DFT results

[r²SCAN+rVV10] wurtzite-stannite Cu2CdSiS4: density ρ = 4.35 g/cc, signed distance to the hull of all other phases (positive above) = -16 meV per atom, cohesive energy = 3.98 eV/atom [expt.: density 4.27 g/cm³ (orthorhombic, X-ray density)]
[PBE] BaNi2Si2 (space group Cmcm, #63): cell volume per atom = 20.0 Å3/atom [expt.: volume 19.70 Å³/atom (diffraction)]